Computed values

barium thiosilicate (#40) (at the lattice parameters of Sr<sub>2</sub>SiS<sub>4</sub>) was studied in HSE, where its calculated band gap equals 4.00 eV.
K<sub>2</sub>O<sub>4</sub>RbRe (#82) (at 10 GPa) was studied in GLLB-SC, where its calculated band gap equals 3.83 eV.
Within r2SCAN+SOC, ordered In<sub>0.4</sub>Ga<sub>0.6</sub>Sb (#119) is found to have a calculated band gap of 0.00 eV. In the lab, In0.4Ga0.6Sb (alloy, F-43m) shows a band gap of 0.4 eV (polycrystal, 300 K, electrical and optical).
F<sub>5</sub>SrTi (#15) was studied in GW (G₀W₀@r2SCAN), where its calculated band gap equals 4.93 eV.
Within HSE, BaAg2SnS3Se (P1) is found to have a calculated band gap of 1.32 eV.
Within HSE, Mg<sub>3</sub>SeTe<sub>2</sub> (#71) is found to have a calculated band gap of 1.11 eV.
Within BLYP, Rb2SeCl4IBr (I4mm) is found to have a calculated band gap of 1.76 eV.
tetradymite-type Sb<sub>2</sub>SeTe<sub>2</sub> (#166) (applied [1-100]–[0001] shear of +2.25%) was studied in HSE06+D3(BJ) (remark: doubtful: the gap is so narrow that the bands may be crossed or inverted), where its calculated band gap equals 0.05 eV. Experiment gives unstrained Sb2SeTe2 (R-3m) a band gap of 0.34 eV (296 K, optical transmission).